Simulation summary

When dimorphite (As4S3) (space group Pnma) is calculated with vdW-DF3-opt2, the volume is 26 Å³/atom. Measurements on it find a volume of 26.28 Å³/atom (diffraction).
We ran rVV10 on FeSi-type PdGa and found that its volume is 16 Å³/atom. In experiments on it, the volume is 14.68 Å³/atom (295 K, diffraction).
We ran DFT (PBE) on ScAlO3 perovskite and found that its volume is 10 Å³/atom. As measured, it has a volume of 9.30 Å³/atom (283 K, diffraction).
When monoclinic RbInS2 (space group C2/c, No. 15) is calculated with HSEsol, the volume is 29 Å³/atom. In the lab, it shows a volume of 29.33 Å³/atom (diffraction).
When tetragonal TlSe is calculated with HSE06+D3, the volume is 27 Å³/atom. In the lab, it shows a volume of 28.02 Å³/atom (diffraction).
When tetragonal Na2Ti2Sb2O (space group I4/mmm, No. 139) is calculated with PBE0, the volume is 21 Å³/atom. Experimentally, it has a volume of 20.40 Å³/atom (diffraction).
When orthorhombic CsCeCdSe3 (space group Cmcm, No. 63) is calculated with revPBE+D3, the volume is 32 Å³/atom. In the lab, it shows a volume of 32.91 Å³/atom (153 K, diffraction).
When D022 TaAl3 is calculated with r2SCAN+D4, the volume is 16 Å³/atom. As measured, it has a volume of 15.75 Å³/atom (293 K, diffraction).
We ran r2SCAN-L on Tl3AsSe3 (space group R3m) and found that its volume is 30 Å³/atom. Experiment gives it a volume of 28.50 Å³/atom (diffraction).
When monoclinic Rb5Li6B11O22 (space group C2, No. 5) is calculated with HSEsol, the volume is 12 Å³/atom. Measurements on it find a volume of 12.34 Å³/atom (153 K, diffraction).
When cubic KCoF3 is calculated with PBE0, the volume is 14 Å³/atom. In the lab, KCoF3 (Pm-3m) shows a volume of 13.49 Å³/atom (diffraction).
When orthorhombic Ba3Er2P4S16 (space group Pbcn, No. 60) is calculated with revTPSS, the volume is 25 Å³/atom. In the lab, it shows a volume of 24.56 Å³/atom (293 K, diffraction).
When filled skutterudite PrFe4P12 is calculated with optB86b-vdW, the volume is 14 Å³/atom. Measurements on it find a volume of 14.03 Å³/atom (diffraction).
When tetragonal VMoO5 (space group P4/n, No. 85) is calculated with DFT (PBEsol), the volume is 14 Å³/atom. Measurements on VMoO5 (P4/n) find a volume of 13.30 Å³/atom (diffraction).
When rock-salt KCl (space group Fm-3m, No. 225) is calculated with HSE06 hybrid DFT, the volume is 32 Å³/atom. Experiment gives KCl (Fm-3m) a volume of 30.94 Å³/atom (diffraction).
When orthorhombic CsGdHgSe3 (space group Cmcm, No. 63) is calculated with vdW-DF-cx, the volume is 31 Å³/atom. As measured, it has a volume of 31.44 Å³/atom (153 K, diffraction).
We ran r2SCAN0 on antifluorite Rb2O (space group Fm-3m) and found that its volume is 25 Å³/atom. When Rb2O (Fm-3m) is measured, the volume is 25.52 Å³/atom (diffraction).
When tetragonal TlS (space group I4/mcm) is calculated with revPBE+D3, the volume is 26 Å³/atom. Measurements on it find a volume of 25.76 Å³/atom (diffraction).
We ran DFT (PBEsol) on heazlewoodite (Ni3S2) and found that its volume is 13 Å³/atom. Measurements on it find a volume of 13.60 Å³/atom (diffraction).
We ran HSEsol on GdIr2 (space group Fd-3m) and found that its volume is 18 Å³/atom. When GdIr2 (Fd-3m) is measured, the volume is 17.93 Å³/atom (diffraction).
When orthorhombic Tb4GaSbS9 (space group Aea2, No. 41) is calculated with rVV10, the volume is 23 Å³/atom. Experimentally, it has a volume of 21.94 Å³/atom (293 K, diffraction).
We ran r2SCAN+D3 on monoclinic CeMoO4Cl (space group Pc, No. 7) (remark: D3 may have made this false) and found that its volume is 16 Å³/atom. Experiment gives CeMoO4Cl (Pc) a volume of 15.71 Å³/atom (297 K, diffraction).
When half-Heusler LiCdP (space group F-43m, No. 216) is calculated with revPBE, the volume is 20 Å³/atom.
We ran vdW-DF2 on orthorhombic Ir2S3 (space group Pbcn, No. 60) and found that its volume is 18 Å³/atom.
We ran rev-vdW-DF2 on triclinic TlInP2Se6 (space group P-1, No. 2) and found that its volume is 27 Å³/atom. In the lab, it shows a volume of 26.06 Å³/atom (175 K, diffraction).
When C15 LaRu2 (space group Fd-3m, No. 227) is calculated with RPBE, the volume is 20 Å³/atom. In experiments on LaRu2 (Fd-3m), the volume is 19.49 Å³/atom (diffraction).
We ran RPBE on 3C-SiC (space group F-43m) and found that its volume is 11 Å³/atom. Experimentally, it has a volume of 10.35 Å³/atom (diffraction).
We ran r2SCAN meta-GGA on orthorhombic Cs2SO4 and found that its volume is 20 Å³/atom. Measurements on it find a volume of 20.13 Å³/atom (diffraction).
We ran r2SCAN0 on rock-salt LaSe and found that its volume is 28 Å³/atom. Measurements on LaSe (Fm-3m) find a volume of 27.60 Å³/atom (diffraction).
When cubic Tl3TaS4 (space group I-43m, No. 217) is calculated with LAK, the volume is 31 Å³/atom. Experimentally, Tl3TaS4 (I-43m) has a volume of 28.20 Å³/atom (diffraction).
We ran r2SCAN meta-GGA on orthorhombic Sm4GaSbS9 (space group Aea2, No. 41) and found that its volume is 23 Å³/atom. Measurements on it find a volume of 22.52 Å³/atom (293 K, diffraction).
We ran vdW-DF-cx on monoclinic KClO3 (space group P21/m) and found that its volume is 18 Å³/atom. As measured, it has a volume of 17.05 Å³/atom (diffraction).